cubic lanthanum hexaboride (LaB6) (#221), (001)-plane biaxial strain: -0.8%
functional: PBE
electronic density of states near the Fermi level (within about 0.2 eV): 0.131 states/eV per atom
energy relative to the unstrained structure: 2.140 meV/atom
avg. in-plane stress (+ = tension): -4.095 GPa

AlB2-type lutetium diboride
functional: revPBE+D3(BJ)
electronic density of states near the Fermi level (within about 0.2 eV): 0.280 states/eV per atom
mean magnitude of the group velocity on the Fermi surface: 6.930 10⁵ m/s
G_Hill: 194.0 GPa
E_VRH: 433.4 GPa
c11: 464.2 GPa
c12: 41.90 GPa

α-aluminum, under uniaxial strain of +1% in the [001] direction
functional: PBEsol
electronic density of states near the Fermi level (within about 0.2 eV): 0.408 states/eV per atom
mean magnitude of the group velocity on the Fermi surface: 14.33 10⁵ m/s
isotropically averaged Drude plasma energy: 12.41 eV
basal-plane Drude plasma energy ħω_p: 12.34 eV
ħω_p,c: 12.53 eV
⟨ρλ⟩ (orientational average): 5.059 10⁻¹⁶ Ω m²
measured: unstrained Al (Fm-3m): plasma energy = 15.1 eV (Drude plasma energy), plasma energy = 12.5 eV (by fitting optical data), product of resistivity and mean free path = 7.6 10⁻¹⁶ Ω m² (single crystal, by Fuchs' model, residual resistivity against thickness); unstrained Al (fcc, Fm-3m): plasma energy = 14.75 eV (optical)

body-centered cubic molybdenum, 2.5 GPa
functional: PW91+SOC
electronic density of states near the Fermi level (within about 0.2 eV): 0.622 states/eV per atom
mean magnitude of the group velocity on the Fermi surface: 8.014 10⁵ m/s

L12 ZrIr3
functional: PBEsol
electronic density of states near the Fermi level (within about 0.2 eV): 0.671 states/eV per atom
mean magnitude of the group velocity on the Fermi surface: 5.247 10⁵ m/s
isotropically averaged Drude plasma energy: 6.155 eV
⟨ρλ⟩ (orientational average): 8.008 10⁻¹⁶ Ω m²

fluorite-type PtSn2 (Fm-3m), +3% uniaxial strain along [111], other dimensions held
functional: PBEsol
electronic density of states near the Fermi level (within about 0.2 eV): 0.362 states/eV per atom
mean magnitude of the group velocity on the Fermi surface: 8.665 10⁵ m/s
isotropically averaged Drude plasma energy: 5.890 eV
basal-plane Drude plasma energy ħω_p: 5.852 eV
ħω_p,c: 5.965 eV
⟨ρλ⟩ (orientational average): 13.66 10⁻¹⁶ Ω m²

rock-salt HfC (Fm-3m)
functional: r²SCAN
electronic density of states near the Fermi level (within about 0.2 eV): 0.121 states/eV per atom
G_Hill: 195.8 GPa
E_VRH: 464.0 GPa
c11: 521.4 GPa
c12: 107.8 GPa
c44: 188.7 GPa
measured: shear modulus = 179 GPa (ceramic, 298 K, self-bonded sintered compact), Young's modulus = 424 GPa (rock salt), C11 = 500 GPa (B1 NaCl, 298 K), C12 = 114 GPa (B1 NaCl, 298 K), C44 = 180 GPa

hexagonal LuCdGe (#194), in the LuAuGe lattice
functional: WC
electronic density of states near the Fermi level (within about 0.2 eV): 0.402 states/eV per atom

monoclinic AuCuAl2 (#10)
functional: PBEsol
electronic density of states near the Fermi level (within about 0.2 eV): 0.311 states/eV per atom
mean magnitude of the group velocity on the Fermi surface: 9.017 10⁵ m/s
G_Hill: 33.86 GPa
E_VRH: 92.94 GPa
polycrystalline Poisson's ratio ν (Hill average): 0.372
vL (polycrystal): 4.363 km s⁻¹

Ag (Fm-3m)
functional: r²SCAN
electronic density of states near the Fermi level (within about 0.2 eV): 0.257 states/eV per atom
mean magnitude of the group velocity on the Fermi surface: 14.71 10⁵ m/s
isotropically averaged Drude plasma energy: 9.340 eV
⟨ρλ⟩ (orientational average): 8.512 10⁻¹⁶ Ω m²
measured: plasma energy = 9.1 eV (Drude model parameter)

trigonal InBP2 (#156), in the GaBP2 lattice
functional: PBE
electronic density of states near the Fermi level (within about 0.2 eV): 0.147 states/eV per atom

trigonal CSi3 (#156)
functional: PBEsol
electronic density of states near the Fermi level (within about 0.2 eV): 0.271 states/eV per atom

B1 scandium arsenide
functional: PBEsol
electronic density of states near the Fermi level (within about 0.2 eV): 0.136 states/eV per atom
isotropically averaged Drude plasma energy: 3.136 eV
⟨ρλ⟩ (orientational average): 37.01 10⁻¹⁶ Ω m²

rhombohedral Al4PN3 (#160)
functional: r²SCAN
electronic density of states near the Fermi level (within about 0.2 eV): 0.090 states/eV per atom

damiaoite (PtIn2)
functional: LDA
electronic density of states near the Fermi level (within about 0.2 eV): 0.372 states/eV per atom
mean magnitude of the group velocity on the Fermi surface: 11.49 10⁵ m/s

CdIn2 (Fm-3m)
functional: PBEsol
electronic density of states near the Fermi level (within about 0.2 eV): 0.381 states/eV per atom
mean magnitude of the group velocity on the Fermi surface: 13.15 10⁵ m/s
G_Hill: 6.16 GPa
E_VRH: 17.63 GPa
c11: 50.02 GPa
c12: 38.98 GPa

tetragonal TiTaGe2 (#99), in the TiMoGe2 lattice
functional: PBEsol
electronic density of states near the Fermi level (within about 0.2 eV): 0.533 states/eV per atom
mean magnitude of the group velocity on the Fermi surface: 5.634 10⁵ m/s
isotropically averaged Drude plasma energy: 5.724 eV
basal-plane Drude plasma energy ħω_p: 6.415 eV
ħω_p,c: 3.998 eV
⟨ρλ⟩ (orientational average): 9.389 10⁻¹⁶ Ω m²

L12 TiPd3, under uniaxial strain of +1.6% in the [001] direction
functional: r²SCAN
remark: doubtful
electronic density of states near the Fermi level (within about 0.2 eV): 0.325 states/eV per atom

rock-salt scandium nitride (#225), +2.4% strain along [110], no Poisson relaxation
functional: PW91
electronic density of states near the Fermi level (within about 0.2 eV): 0.019 states/eV per atom
energy relative to the unstrained structure: 7.752 meV/atom
stress along the uniaxial loading direction (positive for tension): 9.226 GPa

rock-salt NbC (Fm-3m), +0.75% uniaxial strain along [001]
functional: LDA
electronic density of states near the Fermi level (within about 0.2 eV): 0.359 states/eV per atom
mean magnitude of the group velocity on the Fermi surface: 8.197 10⁵ m/s
isotropically averaged Drude plasma energy: 7.601 eV
basal-plane Drude plasma energy ħω_p: 7.619 eV
ħω_p,c: 7.565 eV
⟨ρλ⟩ (orientational average): 7.044 10⁻¹⁶ Ω m²

L21 TiRu2Al
functional: LDA
electronic density of states near the Fermi level (within about 0.2 eV): 0.876 states/eV per atom
mean magnitude of the group velocity on the Fermi surface: 3.449 10⁵ m/s

L12 Ag3In
functional: RPBE
electronic density of states near the Fermi level (within about 0.2 eV): 0.316 states/eV per atom
mean magnitude of the group velocity on the Fermi surface: 12.01 10⁵ m/s

C15 ZrMo2 (Fd-3m), +2.4% biaxial strain in the (001) plane
functional: PBEsol
electronic density of states near the Fermi level (within about 0.2 eV): 0.573 states/eV per atom
isotropically averaged Drude plasma energy: 5.006 eV
basal-plane Drude plasma energy ħω_p: 5.055 eV
ħω_p,c: 4.906 eV
⟨ρλ⟩ (orientational average): 11.71 10⁻¹⁶ Ω m²
ρλ figure of merit for basal-plane transport: 11.54 10⁻¹⁶ Ω m²

cubic NbW3 (#221), in the NbIr3 lattice
functional: PBEsol
electronic density of states near the Fermi level (within about 0.2 eV): 1.234 states/eV per atom
mean magnitude of the group velocity on the Fermi surface: 4.187 10⁵ m/s
c12: 595.8 GPa
c44: -212.8 GPa
isotropically averaged Drude plasma energy: 8.431 eV
⟨ρλ⟩ (orientational average): 4.029 10⁻¹⁶ Ω m²